Compound; Space group; System; Functional; Result; experiment
Hf2SSeTe2; Cm, No. 8; Br_S defect (site 2 of 2), 1 in 4; PBE+D3(BJ); "lattice parameter a 26.42 Å; b-axis lattice constant 3.772 Å; cell parameter along the c axis 6.528 Å; avg. dopant–NN distance (3 neighbors) 2.776 Å; change in cell volume per atom 0.656 %"; -
Zr2Sn3S5Se5; P3m1, No. 156; -; PBE+D3(BJ); "lattice parameter a 3.725 Å; cell parameter along the c axis 29.48 Å; density 5.125 g cm⁻³; ⟨dNN⟩ 2.627 Å; average bond length from Zr to its 6 closest atoms 2.601 Å"; -
Ti4CrFe2Ni; R3m, No. 160; -; DFT-PBE; "lattice parameter a 4.227 Å; cell parameter along the c axis 20.57 Å; density 6.479 g cm⁻³; ⟨dNN⟩ 2.543 Å; closest atom–atom distance 2.498 Å"; -
RhPtO4; Cmmm, No. 65; In_Rh defect, 1 in 4; DFT-PBEsol; "lattice parameter a 6.389 Å; b-axis lattice constant 6.442 Å; cell parameter along the c axis 3.162 Å; avg. dopant–NN distance (6 neighbors) 2.078 Å; change in cell volume per atom 2.917 %"; -
Hf2Zr3N5; Immm, No. 71; -; DFT-PBEsol; "lattice parameter a 3.200 Å; b-axis lattice constant 4.529 Å; cell parameter along the c axis 16.03 Å; density 10.02 g cm⁻³; ⟨dNN⟩ 2.243 Å; average bond length from Hf to its 6 closest atoms 2.244 Å"; -
InNbO4; P2/c; -; DFT-PBE; "lattice parameter a 4.896 Å; b-axis lattice constant 5.875 Å; cell parameter along the c axis 5.202 Å; density 6.032 g cm⁻³; ⟨dNN⟩ 1.968 Å; β (conventional cell) 91.05 °"; a = 4.836, b = 5.771, c = 5.144 Å (powder X-ray diffraction, on the paper's own axes)
SnSi5; Imm2, No. 44; Al_Si defect (next to 4 Si), 4% Al; DFT-r2SCAN; "lattice parameter a 3.967 Å; b-axis lattice constant 11.95 Å; cell parameter along the c axis 5.666 Å; avg. dopant–NN distance (4 neighbors) 2.440 Å; change in cell volume per atom 0.868 %"; -
zirconium titanate (ZrTiO4); P21, No. 4; substitutional vanadium impurity at the titanium site, 1 in 4; DFT-PBE; "lattice parameter a 5.017 Å; b-axis lattice constant 5.086 Å; cell parameter along the c axis 5.201 Å; avg. dopant–NN distance (7 neighbors) 2.056 Å; change in cell volume per atom -0.601 %"; -
HfZr3S8; Pm; Ta substituting for Zr (site 1 of 3), 1 in 6; DFT-PBEsol; "lattice parameter a 6.475 Å; b-axis lattice constant 3.687 Å; cell parameter along the c axis 9.668 Å; avg. dopant–NN distance (7 neighbors) 2.526 Å; change in cell volume per atom -1.811 %"; -
IrAsI; P3m1, No. 156; -; PBE+D3(BJ); "lattice parameter a 3.800 Å; density 9.778 g cm⁻³; ⟨dNN⟩ 2.558 Å; average spacing between adjacent layers 5.350 Å"; -
WMoSe4; P-6m2, No. 187; N_Se defect (next to 3 W), 1 in 16; PBE+D3(BJ); "lattice parameter a 3.260 Å; cell parameter along the c axis 12.75 Å; avg. dopant–NN distance (3 neighbors) 2.004 Å; change in cell volume per atom -1.321 %"; -
SnGeBi4Te8; C2/m, No. 12; -; rev-vdW-DF2; "lattice parameter a 27.85 Å; b-axis lattice constant 4.403 Å; cell parameter along the c axis 7.641 Å; density 7.290 g cm⁻³; ⟨dNN⟩ 3.070 Å; β (conventional cell) 95.34 °"; -